{"formula": "(11-20) La2NiZnO6 surface", "sg": "R-3, rhombohedral", "case": "11.0 Å film", "xc": "r2SCAN", "IP [eV]": 6.38}
{"formula": "(010) Rb2MgZn2Se4 surface", "sg": "C2/m, monoclinic", "case": "4.0 Å film", "xc": "PBEsol", "IP [eV]": 4.84}
{"formula": "AgBi3O4Br2", "sg": "Amm2", "case": "(110) surface, 5.9 Å film", "xc": "vdW-DF3-opt1", "IP [eV]": 5.32}
{"formula": "GeI2 (germanium diiodide)", "sg": "P-3m1, trigonal", "case": "nanosheet, 4 layers", "xc": "TASK", "IP [eV]": 5.91}
{"formula": "(11-20) NaPrS2 surface", "sg": "R-3m, rhombohedral", "case": "4.1 Å film", "xc": "PBEsol", "IP [eV]": 3.55}
{"formula": "Cu2InAlTe4", "sg": "I-4", "case": "(100) surface, 6.1 Å film", "xc": "PBEsol+D3(BJ)", "IP [eV]": 4.79}
{"formula": "(100) CsNaTe surface", "sg": "P4/nmm, tetragonal", "case": "7.9 Å film", "xc": "r2SCAN+D4", "IP [eV]": 3.93}
{"formula": "CdZnSSe", "sg": "Pmn21", "case": "(100) surface, 8.1 Å film", "xc": "HSE06", "IP [eV]": 6.58}
{"formula": "SnPS3", "sg": "R-3, rhombohedral", "case": "nanosheet, 3 layers", "xc": "HSEsol", "IP [eV]": 6.13}
{"formula": "(11-20) Ga2Al2NP3 surface", "sg": "R3m, rhombohedral", "case": "5.5 Å film", "xc": "HSE06", "IP [eV]": 5.88}
{"formula": "BeH2 (beryllium hydride)", "sg": "I-42d, tetragonal", "case": "(110)-oriented surface, 13.9 Å film", "xc": "mTASK", "IP [eV]": 8.70}
{"formula": "(100) SrSnS2 surface", "sg": "P2_1/m, monoclinic", "case": "8.4 Å film", "xc": "vdW-DF2", "IP [eV]": 4.85}
{"formula": "(11-20) InGa2B2P5 surface", "sg": "R3m, rhombohedral", "case": "3.6 Å film", "xc": "HSE06", "IP [eV]": 6.02}
{"formula": "ordered MoS1.5Te0.5", "case": "W at the Mo position (W_Mo) (next to 4 S and 2 Te) in a sheet, 1 in 12", "xc": "r2SCAN+rVV10", "remark": "doubtful", "IP [eV]": 6.17}
{"formula": "(10-10) Pb3Sn3S2Se4 surface", "sg": "P-3m1, trigonal", "case": "10.9 Å film", "xc": "r2SCAN+rVV10", "IP [eV]": 4.72}
{"formula": "(100) TiGeO4 surface", "sg": "C2/m, monoclinic", "case": "14.0 Å film", "xc": "TASK", "IP [eV]": 6.33}
{"formula": "(100) BaMgBiF surface", "sg": "P4/nmm, tetragonal", "case": "7.0 Å film", "xc": "PBEsol", "IP [eV]": 3.26}
{"formula": "(100) Rb2CdCl2Br2 surface", "sg": "I4/mmm, tetragonal", "case": "10.4 Å film", "xc": "PBEsol", "IP [eV]": 6.07}
{"formula": "ZrS2 (zirconium disulfide)", "sg": "P2_1/m, monoclinic", "case": "(100)-oriented surface, 19.2 Å film", "xc": "r2SCAN+rVV10", "IP [eV]": 6.29, "experiment": "ZrS2 (P-3m1): ionisation energy 6.9 eV (single crystal, (001) face, photoemission threshold)"}
{"formula": "(100) NaMg2InSe4 surface", "sg": "I-42m, tetragonal", "case": "6.2 Å film", "xc": "BEEF-vdW", "IP [eV]": 5.60}
{"formula": "(100) B5As3Sb2 surface", "sg": "C2, monoclinic", "case": "11.7 Å film", "xc": "HSE06", "IP [eV]": 5.66}
{"formula": "(100) In4GaNAs4 surface", "sg": "I-4, tetragonal", "case": "18.2 Å film", "xc": "LDA", "IP [eV]": 4.99}
{"formula": "(110) β-SrHN surface", "case": "10.4 Å film", "xc": "HSEsol", "IP [eV]": 3.55}
{"formula": "(001) BaCaSn surface", "sg": "Pnma, orthorhombic", "case": "19.1 Å film", "xc": "HSE03", "IP [eV]": 2.47}
{"formula": "Sr2CuOsO6", "sg": "I4/m", "case": "(100) surface, 5.3 Å film", "xc": "r2SCAN", "IP [eV]": 4.60}
{"formula": "MgCd4O5", "sg": "I4/mmm", "case": "(001) surface, 11.5 Å film", "xc": "r2SCAN", "IP [eV]": 4.74}
{"formula": "Cd4SnSe5", "sg": "I4/mmm", "case": "(100) surface, 8.0 Å film", "xc": "EV93", "IP [eV]": 4.83}
{"formula": "BaTiO3", "sg": "C2/c", "case": "(010) surface, 10.8 Å film", "xc": "LDA", "IP [eV]": 5.32}
{"formula": "Ti6CSb2", "sg": "Fm-3m", "case": "(111) surface, 4.8 Å film", "xc": "HSE06", "IP [eV]": 4.22}
{"formula": "(100) Mg2HfO4 surface", "sg": "C2/m, monoclinic", "case": "21.1 Å film", "xc": "r2SCAN", "IP [eV]": 6.58}
{"formula": "KHgSe", "case": "(001) film, about 7 Å thick (on the ordered crystal's own axes), with Cs for the outermost K", "xc": "LDA", "IP [eV]": 2.67}
{"formula": "Mo2SSe2Te", "case": "O at the S position (O_S) in a sheet, 1 in 6", "xc": "r2SCAN+D3(BJ)-ATM", "remark": "doubtful", "IP [eV]": 5.54}